HSE06+D3 gives FeC6Sn2N6 (space group P-3) a volume of 16.6 Å^3/atom.

PBEsol predicts that ThTlTe<sub>2</sub>Br (space group P2<sub>1</sub>/m, no. 11) has a volume of 38.1 Å^3/atom.

PBEsol gives ordered Sr<sub>0.5</sub>Ca<sub>0.5</sub>Te<sub>2</sub> (space group P4/nbm, no. 125) a volume of 31.6 Å^3/atom.

r²SCAN gives YAlCO (space group R-3m, no. 166) a volume of 13.4 Å^3/atom.

PBEsol gives SrCa<sub>2</sub>O<sub>3</sub> (space group P-3m1, no. 164) a volume of 14.7 Å^3/atom.

r²SCAN predicts that Fe<sub>3</sub>Ni (space group R-3m, no. 166) has a volume of 11.5 Å^3/atom.

PET-OMat-S (machine-learned potential) predicts that AgSn (space group I4/m, no. 87) has a volume of 23.1 Å^3/atom.

r²SCAN gives Ba<sub>3</sub>PbCu<sub>4</sub>Te<sub>8</sub> (space group I4mm, no. 107) a volume of 30.7 Å^3/atom.

SevenNet-l3i5 (machine-learned potential) gives powellite (CaMoO<sub>4</sub>) a volume of 13.6 Å^3/atom. In the lab, it shows a volume of 12.99 Å³/atom (298 K, diffraction).

PBEsol0 predicts that Rb<sub>2</sub>OsO<sub>4</sub> (space group I-42m, no. 121) has a volume of 24.6 Å^3/atom.

vdW-DF3-opt2 predicts that Ru<sub>2</sub>Ni<sub>3</sub>Al<sub>5</sub> (space group Cmmm, no. 65) has a volume of 12.5 Å^3/atom.

PBEsol predicts that Ni2SiGe (space group P21) has a volume of 11.9 Å^3/atom.

PET-MAD-S 1.6 (machine-learned potential) gives In2Se (space group P21/m) a volume of 26.9 Å^3/atom.

MACE-MPA-0 (machine-learned potential) gives Sc6Ru4Ir (space group Imm2) a volume of 17.9 Å^3/atom.

PBEsol predicts that Hf<sub>3</sub>Ru<sub>4</sub>In (space group C2/m, no. 12) has a volume of 16.4 Å^3/atom.

TM gives tetragonal HfO<sub>2</sub> a volume of 11.0 Å^3/atom. Measurements on HfO2 (P21/c) find a volume of 11.53 Å³/atom (diffraction).